When CuSbSF2 [Cmcm] is calculated with DFT-PBEsol, the average electronic part of the relative permittivity is 6.299 and the n_avg (long-wavelength limit, mean over directions) is 2.510.
When Ni_Pd (4-fold site) in RhPd3Y2Ge4 [C222] (1/9 substitution) is calculated with DFT-HSE06, the substitution energy E_sub is 0.6 eV.
We ran DFT-HSE06 on the (110) surface of Al2AsBi [I-42d] (6.4 Å film) and found that its average distance from each atom to its closest neighbor is 2.515 Å, its distance between the top and bottom atomic planes of the slab is 5.034 Å and its shortest interatomic distance is 2.421 Å.
When Ga5Al3N4P4 [P1] is calculated with PET-MAD-S 1.6 (machine-learned potential), the average volume per atom is 15 A^3/atom.
When Fe2TmSi2 [I4/mmm] is calculated with HSE12, the magnetization M is 0.8 Bohr magnetons per atom.
We ran r2SCAN+SOC on a neutral Al-on-Mg antisite in Mg3Y3Zn2Al [P31m] (27-atom cell, from the pure elements) (remark: doubtful: it includes the strain energy of another functional's geometry) and found that its ΔE_f is -0.5 eV.
When v_Ti× (site 6 of 7) in VTi7C2N6 [P1] (32-atom supercell, referenced to the pure elements) is calculated with DFT-PBEsol, the ΔE_f is 5.6 eV.
When a neutral Hf-on-Ni antisite (3-fold site) in HfTi2Ni2Si3 [Pm] (32-atom cell, from the pure elements) is calculated with r2SCAN+rVV10, the ΔE_f is 1.0 eV.
We ran BEEF-vdW on PtMo [P4/mmm] and found that its calculated bandgap is 0.0 eV.
We ran MACE-MPA-0 (machine-learned potential) on SnGe3Se8 [C2] and found that its incompressibility is 16 GPa.
We ran PET-MAD-S 1.6 (machine-learned potential) on Zn4Ca3 [Immm] and found that its average volume per atom is 24 A^3/atom.
We ran DFT-PBEsol on the (010) surface of Cd4ZnSe2Te3 [Imm2] (6.6 Å film) and found that its ionization potential (IP) is 5.2 eV.
When the (10-10) surface of FeCo3Pd2 [P-3m1] (4.5 Å film) is calculated with r2SCAN+rVV10, the average DOS within approximately ±0.2 eV of the Fermi level is 0.756 states/eV per atom, the DOS spin polarization near E_F is -63.45 % and the highest spin moment of any atom is 3.095 μ_B.
When Se substituting for N (site 2 of 3) in SrZnC2N4 [P21/m] (1 in 16) is calculated with SevenNet-l3i5 (machine-learned potential), the substitution energy E_sub is 1.6 eV.
When PtRhW (110) [Imm2] (8.9-Å-thick slab) is calculated with TM (remark: doubtful: it includes the strain energy of another functional's geometry), the surface energy is 2.9 J/m^2.
When iron(II) oxide [Fm-3m] is calculated with DFT-r2SCAN, the average volume per atom is 10 A^3/atom. When it is measured, the volume is 10.12 Å³/atom (298 K, diffraction).